DFT results

* Cu4GaGe3 (R3): SevenNet-l3i5 (machine-learned potential) (remark: without LO-TO splitting) highest Γ-point phonon frequency 194 cm^-1
* Au3NO3Se (R3c): DFT (PBEsol) (remark: without LO-TO splitting) highest Γ-point phonon frequency 741 cm^-1
* Pd2Ga (I4/mcm): DFT (PBEsol) (remark: without LO-TO splitting) highest Γ-point phonon frequency 288 cm^-1
* LiGaO2 (P63/mmc): DFT (PBEsol) (remark: without LO-TO splitting) highest Γ-point phonon frequency 937 cm^-1
* NbRu5Al4 (P4/mmm): PET-OMat-S (machine-learned potential) (remark: without LO-TO splitting) highest Γ-point phonon frequency 337 cm^-1
* K2Ba2SbBi (P4mm): DFT (PBEsol) (remark: without LO-TO splitting) highest Γ-point phonon frequency 114 cm^-1
* Ga4Al2N5P (Cm): SevenNet-l3i5 (machine-learned potential) (remark: without LO-TO splitting) highest Γ-point phonon frequency 667 cm^-1
* In2TeS (Ima2): PET-OMat-S (machine-learned potential) (remark: without LO-TO splitting) highest Γ-point phonon frequency 283 cm^-1
* La2OsRu2Ni (C2/m): MACE-MPA-0 (machine-learned potential) (remark: without LO-TO splitting) highest Γ-point phonon frequency 214 cm^-1
* scheelite-type NaO4I, -0.5% biaxial strain parallel to (001): DFT (PBEsol) (remark: without LO-TO splitting) highest Γ-point phonon frequency 813 cm^-1; vs observed: unstrained NaO4I (I41/a): highest zone-centre phonon = 847.3 cm⁻¹ (powder, 293 K, Raman)
* Fe4IrCuGe2 (P-4m2): MACE-MPA-0 (machine-learned potential) (remark: without LO-TO splitting) highest Γ-point phonon frequency 224 cm^-1
* SrNiGe3 (I4mm): PET-OMat-S (machine-learned potential) (remark: without LO-TO splitting) highest Γ-point phonon frequency 224 cm^-1
* C26H10N4 (P-1), at 4 GPa: rVV10 (remark: doubtful: the cell isn't fully relaxed; without LO-TO splitting) highest Γ-point phonon frequency 3160 cm^-1
* Ir2RhCo4Ni (P4/mmm): MACE-MPA-0 (machine-learned potential) (remark: without LO-TO splitting) highest Γ-point phonon frequency 232 cm^-1
* C22H14N2 (P21/c), under 3 GPa pressure: rVV10 (remark: without LO-TO splitting) highest Γ-point phonon frequency 3424 cm^-1
* Y2ScGaN4 (C2/m): PET-OMat-S+D3(BJ) (machine-learned potential) (remark: without LO-TO splitting) highest Γ-point phonon frequency 600 cm^-1
* YLuIn2Al4 (P4/mmm): hybrid DFT (HSE06) (remark: without LO-TO splitting) highest Γ-point phonon frequency 274 cm^-1
* MgSc2Zr (P4/mmm): SevenNet-l3i5 (machine-learned potential) (remark: doubtful: it relaxed to a cell whose proportions differ from the given one's by over 8%; without LO-TO splitting) highest Γ-point phonon frequency 161 cm^-1
* TiW3CN3 (P3m1): MACE-MPA-0 (machine-learned potential) (remark: without LO-TO splitting) highest Γ-point phonon frequency 591 cm^-1
* La2Pt2Pd2P3 (I-4m2): PET-MAD-S 1.6 (machine-learned potential) (remark: without LO-TO splitting) highest Γ-point phonon frequency 337 cm^-1
* Nb5Cu2 (I4/mmm): DFT (PBEsol) (remark: without LO-TO splitting) highest Γ-point phonon frequency 235 cm^-1
* Mg2CuHg3O6 (C2/m): MACE-MPA-0 (machine-learned potential) (remark: without LO-TO splitting) highest Γ-point phonon frequency 605 cm^-1
* Sc2MnGeO6 (R3): PET-OMat-S (machine-learned potential) (remark: without LO-TO splitting) highest Γ-point phonon frequency 629 cm^-1
* Rb2CuCl3 (I4/mmm): DFT (PBEsol) (remark: without LO-TO splitting) highest Γ-point phonon frequency 278 cm^-1